DFT results

r2SCAN predicts that tetragonal YOF (lattice parameters set to PuOF values) has a calculated bandgap of 5.21 eV. As measured, unstrained YOF (R-3m) has a band gap of 7.2 eV (powder). r²SCAN+rVV10 predicts that Zr4Te3SeH4I4 [R3m] has a direction-averaged hole mass mh (harmonic mean) of 0.667 m_e. HSE06 predicts that CsDyS2 [R-3m] (on the lattice of CsLuS2) has an electronic density of states near the Fermi level (within about 0.2 eV) of 0.705 states/eV per atom, a spin polarisation in the vicinity of the Fermi level of -100 % and a maximum local spin moment of 4.912 Bohr magnetons. r2SCAN predicts that Ba6MgLi [I4/mmm] has a crystallographic density Dx of 3.229 g/cm³, an average nearest-neighbor distance of 3.939 Å, a lattice constant a of 6.268 Å, a c lattice constant of 22.39 Å and a ⟨d⟩ from the Li site to its 8 NNs of 3.775 Å.